Li2GeO3 in Cmc21 by PBE0 -> volume per atom 10.6 Å³ per atom [observed: volume = 10.66 Å³/atom (diffraction)]
monoclinic SrZnSbH in Cm by HSE06 -> volume per atom 21.6 Å³ per atom
orthorhombic MgNi(CN₂)₂ in Pnnm by r2SCAN+rVV10 -> volume per atom 10.2 Å³ per atom
TiIBr2 in Cmcm by r2SCAN+D4 -> volume per atom 31.0 Å³ per atom
Cu3Co3O8 in R-3m by r2SCAN+U -> volume per atom 9.9 Å³ per atom
monoclinic lanthanum cobalt manganite in C2/m by PBE -> volume per atom 11.8 Å³ per atom
L21 HfMnRh₂, spin-paired calculation by r2SCAN -> volume per atom 14.9 Å³ per atom
L12 Mn₃Sb in Pm-3m by r2SCAN -> volume per atom 16.3 Å³ per atom
cubic Ni₃Al₇ in Im-3m by r2SCAN -> volume per atom 14.3 Å³ per atom
K2NiF4-type potassium tetrafluorozincate by r2SCAN -> volume per atom 15.3 Å³ per atom [observed: volume = 15.42 Å³/atom (diffraction)]
γ-sodium ferrite by r2SCAN -> volume per atom 13.8 Å³ per atom [observed: NaFeO2 (Pna21): volume = 13.60 Å³/atom (diffraction)]
orthorhombic VIrB in Pnma by r2SCAN -> volume per atom 11.2 Å³ per atom